Calculated properties

Formula; Symmetry; Case; Functional; Remark; Result; expt.
Rh2FeSn; I4/mmm; -; PBE; -; E_f -0.28 eV atom⁻¹; -
CdCl2-type NiI2; -; -; B3LYP; it relaxed far from the starting structure; calculated smallest direct gap 2.63 eV; NiI2 (P-3m1): band gap = 2.3 eV (film, 1 layer, scanning tunnelling spectroscopy)
rock-salt NaF; Fm-3m; -; vdW-DF-cx; -; TO phonon frequency at Γ 238 cm^-1; zone-centre TO phonon = 246.2 cm⁻¹ (300 K)
Cs2AgF4; Cmce; -; optB88-vdW; -; volume 21.1 Å³ per atom; Cs2AgF4 (I4/mmm): volume = 21.27 Å³/atom (diffraction)
coloradoite (HgTe); -; -; HSEsol; -; TO phonon frequency at Γ 113 cm^-1; zone-centre TO phonon = 119 cm⁻¹ (zincblende, 77 K)
PdPb2; I4/mcm, no. 140; -; B3LYP; -; Debye temperature θ_D 106 K; Debye temperature = 152 K (calorimetric, low-temperature specific heat)
YbCl2; Pbca, no. 61; -; revPBE+D3; -; volume 24.5 Å³ per atom; volume = 25.61 Å³/atom (diffraction)
stibnite Sb2S3; Pnma; on the r2SCAN+rVV10 structure; HSE06; -; calculated electronic band gap 1.82 eV; band gap = 1.7 eV (orthorhombic, 300 K)